First-principles data

- FeCo9 [P-6m2]: MEAM (force field) (remark: without LO-TO splitting) ω_max(Γ) 291 cm⁻¹
- RuNiCl6, two-dimensional (2D) nanosheet: DFT-PBEsol (remark: without LO-TO splitting) ω_max(Γ) 331 cm⁻¹
- InAlAsSb [P3m1], (10-10) biaxial strain, ε = +1.5%: SevenNet-0 (machine-learned potential) (remark: without LO-TO splitting) ω_max(Γ) 291 cm⁻¹
- HgZn2SeTe2 [P3m1], -3.6% biaxial strain in the (0001) plane: Stillinger-Weber (force field) (remark: without LO-TO splitting) ω_max(Γ) 318 cm⁻¹
- PbZnTe2 [P3m1]: PET-OMat-S (machine-learned potential) (remark: without LO-TO splitting) ω_max(Γ) 169 cm⁻¹
- Sr2HfNbO6 [P4/mmm]: MACE-MPA-0 (machine-learned potential) (remark: without LO-TO splitting) ω_max(Γ) 709 cm⁻¹
- VFe2Al [Fm-3m]: DFT-r2SCAN (remark: without LO-TO splitting) ω_max(Γ) 394 cm⁻¹
- NaCl-type ZnTe: AM05 (remark: without LO-TO splitting) ω_max(Γ) 88 cm⁻¹; vs experiment: ZnTe (F-43m): highest zone-centre phonon 176.8 cm⁻¹ (inelastic neutron scattering at room temperature)
- Y2InBN4 [Cm]: MACE-MPA-0 (machine-learned potential) (remark: without LO-TO splitting) ω_max(Γ) 1593 cm⁻¹
- Pb2ZrTiO6 [P4mm], -2% uniaxial strain parallel to [110]: DFT-PBEsol (remark: without LO-TO splitting) ω_max(Γ) 787 cm⁻¹
- 2H-CuGaO2 [P63/mmc]: MACE-MPA-0 (machine-learned potential) (remark: without LO-TO splitting) ω_max(Γ) 663 cm⁻¹; vs experiment: CuGaO2 (rhombohedral delafossite, R-3m): highest zone-centre phonon 729 cm⁻¹ (Raman spectroscopy)
- zinc-blende AlAs: PET-OMat-S (machine-learned potential) (remark: without LO-TO splitting) ω_max(Γ) 347 cm⁻¹; vs experiment: highest zone-centre phonon 363 cm⁻¹ (zinc blende, Raman)
- GeSi4C5 [I-4]: DFT-PBEsol (remark: without LO-TO splitting) ω_max(Γ) 843 cm⁻¹
- Tl2SiF6 [Fm-3m], (111) biaxial strain, ε = -1%: DFT-PBEsol (remark: without LO-TO splitting) ω_max(Γ) 701 cm⁻¹; vs experiment: unstrained Tl2SiF6 (Fm-3m): highest zone-centre phonon 690 cm⁻¹ (powder, ATR infrared spectroscopy)
- Pd2Si [Fm-3m]: DFT-PBE (remark: without LO-TO splitting) ω_max(Γ) 306 cm⁻¹
- NaAuBr3 [C2/m]: DFT-PBE (remark: without LO-TO splitting) ω_max(Γ) 224 cm⁻¹